DFT results

* hexagonal Ga2TeS (space group #186), under biaxial strain of +2.4% in the (0001) plane, other dimensions fixed: rVV10 lowest optical phonon at the zone centre (negative if imaginary) 14.99 cm⁻¹
* orthorhombic Al2NP (space group #26): DFT (LDA) (remark: doubtful: it includes the strain energy of another functional's geometry) formation energy -1.1 eV per atom
* cubic HfAgCu4 (space group #216): MACE-MPA-0 (machine-learned potential) shear modulus (Hill average) 60.51 GPa, Young's modulus (Hill average) 157.4 GPa, elastic constant C11 197.9 GPa, elastic constant C12 98.36 GPa, elastic constant C44 68.95 GPa, Poisson's ratio (Hill average) 0.301
* tetragonal Rb2MgI4 (space group #139): MACE-MPA-0 (machine-learned potential) volume 45 Å³ per atom
* cubic LaScZn2 (space group #225): hybrid DFT (HSE06) (remark: doubtful: the average over energy may be far from the value at the Fermi level itself, and can even change the other way) density of states within about 0.2 eV of the Fermi level 0.877 states/eV per atom
* orthorhombic RhCuAl2 (space group #47), keeping the AgCuAl2 lattice: DFT (LDA) density of states within about 0.2 eV of the Fermi level 0.337 states/eV per atom, mean Fermi velocity 7.707 10⁵ m/s
* Fr4K2IBr5 (space group Cm): DFT (r2SCAN) mean electron effective mass 0.36 electron masses
* monoclinic ZrSe3 (space group #11): rVV10 computed band gap 0.2 eV [measured: optical gap = 1.25 eV (ZrSe3 type)]
* TiW2N3 (space group R32): DFT (PBEsol) resistivity at 300 K 22 μΩ cm
* PtAl (space group P3m1): DFT (PBEsol) resistivity from phonons at 300 K (in the basal plane) 16.32 μΩ cm, resistivity from phonons at 300 K (along c) 22.66 μΩ cm, electron-phonon coupling constant λ 0.397, electrons' mean free path at 300 K 9.326 nm [measured: PtAl (cubic chiral B20 (FeSi type), P213): resistivity = 51 μΩ cm (single crystal, 300 K, electrical transport)]
* trigonal RbNaTeCl6 (space group #149), uniaxial [1-100] strain of -3.6%: r2SCAN+D3(BJ) lowest optical phonon at the zone centre (negative if imaginary) 11.64 cm⁻¹, mean electronic relative permittivity 2.855, long-wavelength refractive index (mean over directions) 1.690
* trigonal In2Al4P5As (space group #156): GFN1-xTB (tight binding) shear modulus (Hill average) 27.72 GPa, Young's modulus (Hill average) 73.21 GPa, elastic constant C11 109.6 GPa, elastic constant C12 50.75 GPa, elastic constant C13 41.50 GPa, elastic constant C33 124.3 GPa